DFT results

MACE-MPA-0 (machine-learned potential) run on L12 Pt3In in Pm-3m, #221, under biaxial strain of -0.5% in the (001) plane finished: volume per atom = 16.6 Å3/atom; vs measured: unstrained Pt3In (Pm-3m): volume = 15.86 Å³/atom (diffraction)
PBE run on antiperovskite Rb3AuO in Pm-3m, #221 finished: volume per atom = 36.2 Å3/atom; vs measured: volume = 33.29 Å³/atom (diffraction)
PBEsol run on Pt2Ga3 in P-3m1, #164 finished: volume per atom = 16.3 Å3/atom; vs measured: volume = 15.95 Å³/atom (diffraction)
MACE-MPA-0 (machine-learned potential) run on LiGa in Fd-3m, #227, -3% biaxial (001) strain at constant perpendicular cell length (remark: without LO-TO splitting) finished: highest optical phonon frequency at Γ = 364 1/cm